r²SCAN predicts that stannite Cu2HgSiTe4 [I-42m] (-0.75% [110] uniaxial strain) has a volume of 28 Å³ per atom.

GGA-PBEsol gives orthorhombic Sc2GaN3 [Immm] (+3.6% [100] uniaxial strain) a volume of 11 Å³ per atom.

MS2 predicts that monoclinic Cd6ZnSeTe6 [Cm] has a direction-averaged hole mass mh (harmonic mean) of 0.190 m0.

optB88-vdW gives a two-dimensional structure of GeBi2Se2Te2 (uniaxial ΔL/L0 = -1% along the in-plane direction orthogonal to a shortest lattice vector) an E_strained − E_unstrained of 0.539 meV/atom and a uniaxial membrane stress (negative in compression) of -0.784 N/m.

DFT-LDA predicts that MgHgSeTe [Pmm2] has a formation enthalpy of -0.6 eV/atom.

In experiments on AgGaO2 (Pna21), the volume is 13.59 Å³/atom (293 K, diffraction). MACE-MPA-0 (machine-learned potential) predicts that rhombohedral silver gallium oxide [R3m] has a volume of 12 Å³ per atom.

PET-OMat-S (machine-learned potential) gives tetragonal Ba2HgZnO4 [P4/mmm] a B0 of 53 GPa.

r²SCAN gives tetragonal indium monosulfide [I4/mcm] (+0.75% [110] uniaxial strain) an E_strained − E_unstrained of 0.118 meV/atom and a σ_uniaxial (tensile > 0) of 0.232 GPa.

vdW-DF-C09 predicts that orthorhombic Ru2Cl3Br3 [Amm2] (+1% [100] uniaxial strain) has a density of states N(E) averaged over approximately EF ± 0.2 eV of 0.715 states/eV per atom, an E_strained − E_unstrained of 0.958 meV/atom and a σ_uniaxial (tensile > 0) of 0.994 GPa.

revTPSS gives tetragonal Nb2RuCu [P4/mmm] a density of states N(E) averaged over approximately EF ± 0.2 eV of 0.803 states/eV per atom and an average band velocity magnitude at EF of 3.100 10⁵ m/s.

LAK predicts that monoclinic MgZn2O3 [Cm] has a conduction-band effective mass of 0.27 m0.

Experiment gives unstrained SiC (P3m1) a volume of 10.34 Å³/atom (diffraction). GGA-PBE gives 19H-silicon carbide [P3m1] (ε_biax = -1.5% in the (0001) plane) a volume of 10 Å³ per atom.

r²SCAN gives monoclinic Ag2SnV3O8 [Cc] a maximum atom-resolved spin moment of 1.810 μ_B.

HSE predicts that rhombohedral KRbCd2O3 [R-3m] has a calculated lowest direct bandgap of 0.820 eV.

GGA-PBE predicts that trigonal Ru5Co [P-3m1] has a density of states N(E) averaged over approximately EF ± 0.4 eV of 0.980 states/eV per atom, a spin polarization ratio near the Fermi energy of -5.36 % and a maximum atom-resolved spin moment of 1.212 μ_B.

r²SCAN gives orthorhombic PbGe9 [Imm2] (remark: doubtful) a density of states N(E) averaged over approximately EF ± 0.2 eV of 0.036 states/eV per atom.